MS1 run on SrPbH2O2ClBr [P3m1] finished: orientationally averaged effective hole mass (harmonic average) = 1.834 mₑ
mBJ run on Mg7S5Se2 [R-3m] finished: orientationally averaged effective hole mass (harmonic average) = 0.629 mₑ
rVV10 run on germanium disulfide (GeS2) [P42/nmc], at p = 1 GPa finished: orientationally averaged effective hole mass (harmonic average) = 1.260 mₑ
r2SCAN meta-GGA run on Pb3S2Te [Immm] finished: orientationally averaged effective hole mass (harmonic average) = 0.127 mₑ
r²SCAN+D3(BJ) run on C2CuNa [P4/mmm] finished: orientationally averaged effective hole mass (harmonic average) = 1.545 mₑ
DFT-LDA run on AlH5Na2 [P4/mmm], biaxial ε_∥ = +1.2%, (110) plane finished: orientationally averaged effective hole mass (harmonic average) = 0.816 mₑ, optical transition energy (median) = 6.587 eV, strain-induced change in total energy = 0.370 meV/atom, mean in-plane normal stress in the tension-positive convention = 0.677 GPa
AK13 run on Al2As5Ga2In3N2 [Cm] (remark: doubtful) finished: orientationally averaged effective hole mass (harmonic average) = 0.169 mₑ
r2SCAN meta-GGA run on cesium hexafluoroaluminate (Cs3AlF6) [I4/m] (remark: doubtful) finished: orientationally averaged effective hole mass (harmonic average) = 8.621 mₑ
TASK run on B2MgN4Si [I-42m] (remark: doubtful) finished: orientationally averaged effective hole mass (harmonic average) = 1.822 mₑ
rVV10 run on C16H8N2 [P-1], at p = 2 GPa finished: orientationally averaged effective hole mass (harmonic average) = 2.060 mₑ
DFT-LDA run on C20H46N2O2Zn2 [P-1] finished: orientationally averaged effective hole mass (harmonic average) = 2.748 mₑ
DFT (PBEsol) run on rhombohedral AlBiO3 [R3c], +2% biaxial (10-10) strain at constant perpendicular cell length (remark: doubtful) finished: orientationally averaged effective hole mass (harmonic average) = 2.085 mₑ
GLLB-SC run on 2H beta-CCuNS, uniaxially strained by -2.4% along [1-100], zero transverse strain finished: orientationally averaged effective hole mass (harmonic average) = 0.730 mₑ
DFT (PBEsol) run on BeGa2Te4 [I-4], +2% biaxial (001) strain at constant perpendicular cell length finished: orientationally averaged effective hole mass (harmonic average) = 0.232 mₑ, strain-induced change in total energy = 5.401 meV/atom, mean in-plane normal stress in the tension-positive convention = 1.642 GPa
PBEsol+D3(BJ) run on La2AgAuO4 [P-1], +2% uniaxial strain along [010] finished: orientationally averaged effective hole mass (harmonic average) = 0.862 mₑ
DFT (PBEsol) run on wurtzite MgTe [P63mc], +1.8% shear strain between [1-100] and [11-20] finished: orientationally averaged effective hole mass (harmonic average) = 0.443 mₑ, strain-induced change in total energy = 0.365 meV/atom, tangential stress = 0.195 GPa
DFT-LDA run on orthorhombic germanium monosulfide (remark: doubtful: it relaxed to a cell whose proportions differ from the given one's by over 8%) finished: orientationally averaged effective hole mass (harmonic average) = 0.328 mₑ, optical transition energy (median) = 3.156 eV [observed: hole mass 2.44 m_e (orthorhombic layered, along c, 77 K, ARPES)]
WC run on CdS6Zn5 [R3], +1.5% uniaxial strain parallel to [11-20] finished: orientationally averaged effective hole mass (harmonic average) = 0.443 mₑ
r2SCAN meta-GGA run on AgINi2O6 [R3] (remark: not the ground state; doubtful) finished: orientationally averaged effective hole mass (harmonic average) = 2.096 mₑ
r²SCAN+rVV10 run on Pb2Sn6Se7S [Cm], +1% biaxial strain in the (010) plane finished: orientationally averaged effective hole mass (harmonic average) = 0.206 mₑ, strain-induced change in total energy = 0.688 meV/atom, mean in-plane normal stress in the tension-positive convention = 0.424 GPa
MGGAC run on Br6Ca6O2S [P-31m], keeping the Ca6SO2Cl6 lattice finished: orientationally averaged effective hole mass (harmonic average) = 0.749 mₑ
vdW-DF-cx run on MgPb3TeS2Se [P1] finished: orientationally averaged effective hole mass (harmonic average) = 0.295 mₑ
r²SCAN+SOC run on Cu3NaS2Se2Zr [Cmm2] finished: orientationally averaged effective hole mass (harmonic average) = 0.818 mₑ
optB88-vdW run on C10H6Cl2N2S2 [P-1], at p = 1 GPa finished: orientationally averaged effective hole mass (harmonic average) = 4.882 mₑ
rev-vdW-DF2 run on tin disulfide (SnS2) [R-3m], biaxial ε_∥ = +0.5%, (10-10) plane (remark: doubtful) finished: orientationally averaged effective hole mass (harmonic average) = 1.027 mₑ
PBEsol+D3(BJ) run on calcium orthostannate (Ca2SnO4) [Pbam], biaxial ε_∥ = -1.5%, (010) plane (remark: doubtful) finished: orientationally averaged effective hole mass (harmonic average) = 1.796 mₑ
MN15-L run on HfPtS3Te [P3m1], +1.5% uniaxial strain parallel to [0001] (remark: doubtful) finished: orientationally averaged effective hole mass (harmonic average) = 2.579 mₑ
DFT (PBEsol) run on Se6TeZn7 [R3m] finished: orientationally averaged effective hole mass (harmonic average) = 0.263 mₑ
DFT (PBEsol) run on AlGa2P3 [Cm], at p = 3 GPa finished: orientationally averaged effective hole mass (harmonic average) = 0.320 mₑ
r2SCAN meta-GGA run on chalcopyrite copper gallium sulfide [I-42d], -2% uniaxial strain parallel to [110] finished: orientationally averaged effective hole mass (harmonic average) = 0.475 mₑ, strain-induced change in total energy = 2.515 meV/atom, σ_uniaxial (tensile > 0) = -2.169 GPa [observed: unstrained CuGaS2 (chalcopyrite, I-42d): hole mass 0.69 m_e]
AM05 run on Cd4SSe2Te [I-42m] finished: orientationally averaged effective hole mass (harmonic average) = 0.190 mₑ, Voigt–Reuss–Hill shear modulus = 14.63 GPa, VRH Young's modulus = 40.14 GPa, elastic stiffness constant C11 = 63.43 GPa, elastic stiffness constant C12 = 46.48 GPa
r²SCAN+D3(BJ) run on C7H16F3NO3S [P-1], at p = 2 GPa (remark: doubtful) finished: orientationally averaged effective hole mass (harmonic average) = 8.076 mₑ